Computed values

According to DFT (PBE), PbTaSe2 in P-6m2 has a calculated band gap of 0.00 eV. As measured, PbTaSe2 (P-6m2) has a band gap of 0 eV (a metal, no gap).

At the r2SCAN+rVV10 level, ScAlCS in P6$_3$mc shows an atomic volume of 14.8 Å^3/atom.

At the r2SCAN+rVV10 level, SrOsO$_5$ in P2$_1$/c shows a magnetization M of 0.00 μB per atom.

At the DFT (PBE) level, BaCu$_2$ (10$\bar{1}$1) in P6/mmm shows an E$_{surf}$ of 0.50 J m-2.

According to r2SCAN meta-GGA, AcAl$_3$C$_3$ in Pm$\bar{3}$n has a heat of formation of -0.16 eV/atom.

At the r2SCAN meta-GGA level, Rh$_3$Ga$_3$Ge$_4$ in R$\bar{3}$m shows an atomic volume of 16.4 Å^3/atom.

According to r2SCAN+rVV10, CdCl$_2$ in R$\bar{3}$m has an atomic volume of 24.7 Å^3/atom. In the lab, it shows a volume of 24.94 Å³/atom (diffraction).

According to r2SCAN meta-GGA, ZrPd2 in I4/mmm has an atomic volume of 17.2 Å^3/atom.

At the r2SCAN+U ΔSCF, scaled to measurement level, NaLiMgSe$_2$ in P3m1 shows a position of the lowest-energy 4f-5d absorption band of Eu(II) of 2.64 eV and a Eu²⁺ 5d–4f emission energy of 2.46 eV.

At the r2SCAN+rVV10 level, Ba2SbBr in R-3m shows an atomic volume of 41.5 Å^3/atom.

At the HSE06 hybrid DFT level, F/H co-terminated diamond (111) (66.7% F, 33.3% H, ε = −1.5%) shows an ionization potential of 7.22 eV and a χ of 1.87 eV.

According to r2SCAN, with faces that PET-OMat relaxed and DFT didn't, delafossite AgAlO2 in R-3m has an E$_{form}$ (5 nm NP, MLFF-only slab relaxation) of -2.097 eV/atom.